C9H7ClN2 (P-1): theory against experiment

Volume
- calculated, r²SCAN+rVV10: 9.97 Å³/atom
- expt.: 10.61 Å³/atom (200 K, diffraction)